Simulation summary

Within PBEsol, Ba2CaNb3O9 (Cmmm) ([100] axis strained uniaxially by +1%) is found to have a length of lattice vector a of 5.786 Å, a lattice parameter b of 17.03 Å, a c-axis length of 4.036 Å, a mass density of 6.159 g/cm³, a mean nearest-neighbour distance of 2.178 Å and a minimum distance from Ba to its nearest neighbors of 2.836 Å. Within PBEsol, Rb2ScAgCl6 (P4/mmm) ([110] axis strained uniaxially by +2%) is found to have a length of lattice vector a of 7.414 Å, a c-axis length of 5.005 Å, a mass density of 3.240 g/cm³, a mean nearest-neighbour distance of 2.692 Å, a minimum distance from Rb to its nearest neighbors of 3.606 Å and a longest Rb bond length in the first coordination shell of 3.707 Å. Within PBE, Hf2Ni2Sn (P4/mbm) ([001] axis strained uniaxially by -1%) is found to have a length of lattice vector a of 7.106 Å, a c-axis length of 3.354 Å, a mass density of 11.63 g/cm³, a mean nearest-neighbour distance of 2.644 Å, a minimum distance from Ni to its nearest neighbors of 2.526 Å and a longest Ni bond length in the first coordination shell of 2.806 Å. Within PBE+D3(BJ), WMoTa2S8 (P3m1) (-1% biaxial strain in the (0001) plane) is found to have a length of lattice vector a of 3.195 Å, a c-axis length of 24.11 Å, a mass density of 6.997 g/cm³, a mean nearest-neighbour distance of 2.427 Å, a minimum distance from S to its nearest neighbors of 2.408 Å and a longest S bond length in the first coordination shell of 2.445 Å. In experiments on CdSeO3 (Pnma), a = 6.277, b = 8.085, c = 5.294 Å (298 K, diffraction, on the paper's own axes). CdSeO3 (Pnma) (under biaxial strain of +0.8% in the (010) plane) was studied in PBEsol, where its length of lattice vector a equals 6.319 Å, its lattice parameter b equals 7.980 Å, its c-axis length equals 5.356 Å, its mass density equals 5.888 g/cm³, its mean nearest-neighbour distance equals 1.843 Å and its minimum distance from Se to its nearest neighbors equals 1.728 Å. Within PBE, NbZrSi4 (F222) (at a pressure of 2.5 GPa) is found to have a length of lattice vector a of 4.953 Å, a lattice parameter b of 8.487 Å, a c-axis length of 8.776 Å, a mass density of 5.338 g/cm³, a mean nearest-neighbour distance of 2.595 Å and a mean distance d_avg of the 14 nearest atoms from the Zr site of 2.916 Å. Experiment gives CdCr2Se4 (Fd-3m) a = 10.75 Å (spinel, 298 K) and a density of 5.68 g/cm³ (spinel). spinel CdCr2Se4 was studied in PBE, where its length of lattice vector a equals 10.87 Å, its mass density equals 5.511 g/cm³, its mean nearest-neighbour distance equals 2.571 Å, its minimum distance from Se to its nearest neighbors equals 2.558 Å and its longest Se bond length in the first coordination shell equals 2.648 Å. CuAlC2O6 (R-3) (-0.75% biaxial strain in the (0001) plane) was studied in PBEsol, where its length of lattice vector a equals 4.540 Å, its c-axis length equals 15.01 Å, its mass density equals 3.915 g/cm³, its mean nearest-neighbour distance equals 1.444 Å, its minimum distance from Cu to its nearest neighbors equals 2.228 Å and its longest Cu bond length in the first coordination shell equals 2.228 Å.